Simulation summary

crystal & symmetry & system & theory & result & lab value \\
\hline
zinc-blende GaAs & F-43m & (110) surface, 12.2 Å film & PBEsol+D3(BJ)+SOC & calculated band gap 0.84 eV & bulk GaAs (F-43m): band gap = 1.43 eV (bulk) \\
CdI2-type magnesium iodide & - & two-dimensional crystal, 1 layer & MACE-MPA-0+D3(BJ) (machine-learned potential) & cleavage energy 0.20 J/m2 & - \\
Ti2CO2 & I-4m2 & two-dimensional crystal, 1 layer & DFT (LDA) & calculated smallest direct gap 0.998 eV & - \\
Ti2CN & R-3m & - & WC & density of states within about 0.4 eV of the Fermi level 0.310 states/eV per atom & - \\
spinel CdIn2O4 & Fd-3m & - & DFT-PBEsol & lattice constant a 9.209 Å & a = 9.167 Å (spinel) \\
Mn2ZnAl & P4/mmm & - & DFT-PBEsol & density of states within about 0.2 eV of the Fermi level 0.686 states/eV per atom; mean Fermi velocity 3.673 10⁵ m/s; spin polarisation near the Fermi level -47.99 %; largest spin moment on one atom 2.523 μB & - \\
Hf2TaTiSi8 & Pm & - & DFT-r2SCAN & density of states within about 0.4 eV of the Fermi level 0.316 states/eV per atom & - \\
AlInPAs & I212121 & - & DFT-PBEsol & highest zone-centre vibration of the computed cell 407.0 cm⁻¹ & - \\
Na2HCl & R-3m & (11-20) slab, 7.4 Å film & PET-MAD-S 1.6 (machine-learned potential) & surface energy 0.37 J/m2 & - \\
Ag2S (silver sulfide) & P43212 & (100) slab, 4.5 Å film & DFT-PBEsol & electron affinity 4.45 eV & Ag2S (P21/c): electron affinity = 3.66 eV \\
α-cesium chloride & Pm-3m & - & PET-OMat-S (machine-learned potential) & volume 37.3 Å³/atom & volume = 34.84 Å³/atom (diffraction) \\
TiMoSi2 & Pmn21 & (100) slab, 3.9 Å film & DFT-PBE & density of states within about 0.2 eV of the Fermi level 0.877 states/eV per atom & - \\